Calculated properties

According to PET-OMAD-S (machine-learned potential), Li4SrSe2I2 [P4/mmm, no. 123] (uniaxial [110] strain of -1%) has a volume of 27 Å³ per atom.
According to PBEsol, TaNbN [Cm, no. 8] (under biaxial strain of -0.8% in the (001) plane) has a volume of 13 Å³ per atom.
According to PBE, HgBe2STe2 [P3m1, no. 156] has a volume of 24 Å³ per atom.
At the PBEsol level, Pb2ScVO6 [P4/mmm] shows a volume of 12 Å³ per atom.
According to SevenNet-0 (machine-learned potential), Cs2AgScCl6 [Fm-3m] has a volume of 30 Å³ per atom.
According to PBEsol, cubic perovskite cesium cadmium fluoride (under biaxial strain of +3% in the (111) plane) has a volume of 18 Å³ per atom.
According to PBEsol, NaPb [P4/mmm] has a volume of 28 Å³ per atom. In experiments on NaPb (I41/acd), the volume is 31.04 Å³/atom (diffraction).
According to PBE, ordered Cs0.5Li0.5TaO3 [Fm-3m, no. 225] has a volume of 13 Å³ per atom.